DFT results

PET-MAD-S 1.6+D3(BJ) (machine-learned potential) run on 1T-tin diselenide (P3̄m1, no. 164), two-dimensional crystal, number of layers: 1 finished: energy of cleavage = 0.30 J m⁻²
DFT (r2SCAN) run on ThCr2Si2-type YIr₂Si₂, neutral silicon antisite on the iridium site, supercell size: 25 atoms finished: electronic DOS in a window of about ±0.4 eV centered on the Fermi energy = 0.323 states/eV per atom
PET-OMat-S+D3(BJ) (machine-learned potential) run on iron trigallide (P4₂/mnm, no. 136), (100) facet, 12.4 Å slab finished: γ_surf = 1.96 J m⁻²
DFT (PBE) run on Sn₂AsBr (Pmn2₁, no. 31), two-dimensional crystal, number of layers: 1 finished: electron affinity (EA) = 4.66 eV
DFT (PBE) run on silicon (Ia3̄, no. 206), (110) facet, 4.7 Å layer with hydrogen surface passivation finished: electron affinity (EA) = 2.97 eV
DFT (PBE) run on silver aluminium sulfide (P3m1, no. 156), (112̄0) facet, 12.2 Å slab (remark: doubtful: it includes the strain energy of another functional's geometry) finished: γ_surf = 0.32 J m⁻²
DFT (LDA) run on HfP (Fm-3m), (001) surface, 13.1 Å film finished: electronic DOS in a window of about ±0.2 eV centered on the Fermi energy = 0.483 states/eV per atom
hybrid DFT (HSE06) run on titanium dioxide-B, (001) facet, 12.4 Å slab finished: electron affinity (EA) = 3.70 eV; vs measured: TiO2 (phase not stated): electron affinity = 4.1 eV (from conduction band minimum versus vacuum)
HSE06@PBE run on magnesium germanium nitride (P3m1, no. 156), (112̄0) facet, 4.8 Å slab finished: calculated band gap Eg = 1.96 eV; vs measured: MgGeN2 (Pna21): band gap = 4.28 eV (film, optical transmittance)
DFT (PBE) run on OsRuB₄ (Pmm2, no. 25), (110) facet, 12.2 Å slab finished: work function φ = 5.38 eV
LDA (VWN) run on Ti₃Co₃SiGe₂ (P6̄, no. 174) finished: net spin moment = 0.00 μB/atom
rev-vdW-DF2 run on MnNi2Cl6 (C2/m), sheet, 1 layer finished: nearest-neighbor distance averaged over all atoms = 2.404 Å, separation of the outermost nuclei along the surface normal = 2.802 Å, a-axis length = 3.505 Å, unit-cell edge length b = 18.21 Å
DFT (PBEsol) run on Nb₆C₂N (P312, no. 149) finished: atomic volume = 13.5 A^3/atom
PET-MAD-S 1.6 (machine-learned potential) run on LaYTe₆ (Amm2, no. 38) (remark: doubtful: it includes the strain energy of another functional's geometry) finished: ΔEf = -1.15 eV atom⁻¹
SevenNet-l3i5+D3(BJ) (machine-learned potential) run on In₃AlGa₂S₂Se₄ (Cm, no. 8) finished: Hill shear modulus = 11.79 GPa, Young's modulus (Voigt–Reuss–Hill average) = 31.03 GPa, highest Γ-point phonon frequency of the simulation cell = 344.8 1/cm, enthalpy of mixing ΔH_mix from the Cm end members In₃Ga₃S₂Se₄ and In₃Al₃S₂Se₄ = 1.606 meV/atom
DFT (r2SCAN) run on tin disulfide (I4₁/amd, no. 141), arsenic at the sulfur position, sublattice concentration 1/16 (remark: doubtful: the cell isn't fully relaxed) finished: M_tot per cell = 0.999 μ_B, largest single-site spin moment (m_max) = 0.283 μ_B
DFT (PBEsol) run on cubic zinc selenide, (110) facet, 11.9 Å slab finished: electron affinity (EA) = 3.96 eV; vs measured: electron affinity = 4.12 eV ((110) face, photoemission ionisation energy minus band gap)
DFT (PBEsol) run on In₆P₅As (Cm, no. 8) finished: incompressibility = 66 GPa
r2SCAN+rVV10 run on ZrSnHf₂Si₄O₁₆ (Immm, no. 71), neutral oxygen vacancy (site 2 of 5), vs. pure elements, 24 atoms/cell finished: E_f = 6.38 eV
DFT (PBEsol) run on GeSi5N8 (Pm), neutral Si vacancy (site 5 of 5), 28-atom cell finished: average nearest-neighbor outward relaxation at the defect site = 0.119 Å, maximum host-atom displacement Δr_max = 0.228 Å
DFT (PBE) run on PdNiGeSi (Pmm2, no. 25), (110) facet, 7.1 Å slab finished: γ_surf = 0.69 J m⁻²
DFT (PBEsol) run on InI (Cmcm), (010) surface, 12.4 Å film finished: VBM depth below vacuum = 4.55 eV
PBE0@PBE run on ordered Sn₀.₅Ge₀.₅O₂ (Cmmm, no. 65) finished: calculated band gap Eg = 3.16 eV
PBE+D3(BJ) run on ordered Zr₀.₅Ti₀.₅SSe (P3̄m1, no. 164), neutral interstitial hydrogen, vs. pure elements, 24 atoms/cell finished: E_f = 0.55 eV
HSE06@PBE run on Sr3As4 (Fdd2), (010) surface, 8.9 Å film finished: electron affinity (EA) = 2.38 eV
HSEsol run on ε-molybdenum(VI) oxide, two-dimensional crystal, N = 2 layers finished: electron affinity (EA) = 6.44 eV; vs measured: MoO3 (Pnma): electron affinity = 6.4 eV
HSE03 run on cadmium selenide, slab model of the (101̄0) surface, about 11 Å thick, with sulfur in place of the outermost selenium finished: electron affinity (EA) = 4.12 eV
PBE+D3(BJ) run on BiSbS₂Br₂ (Pmn2₁, no. 31) finished: crystallographic density Dx = 5.810 g/cc, nearest-neighbor distance averaged over all atoms = 2.716 Å, a-axis length = 3.976 Å, unit-cell edge length b = 8.149 Å, c = 9.785 Å, average distance d_avg from Sb to the 5 nearest atoms = 2.766 Å
DFT (PBEsol) run on KC (Immm, no. 71), (100) facet, 11.7 Å slab finished: γ_surf = 0.31 J m⁻²
DFT (r2SCAN) run on YHf₂Zr (Pmm2, no. 25), tungsten at the hafnium position (next to 6 Hf, 2 Y and 4 Zr), with 6.25% tungsten finished: electronic DOS in a window of about ±0.4 eV centered on the Fermi energy = 0.903 states/eV per atom
DFT (PBE) run on zinc silicon arsenide (R3m, no. 160), antimony at the zinc position, sublattice concentration 1/7 finished: energy of substitution = 1.77 eV
DFT (LDA) run on TiSSe (P3̄m1, no. 164), two-dimensional crystal, N = 4 layers finished: total DOS at the Fermi energy = 0.268 states/eV per atom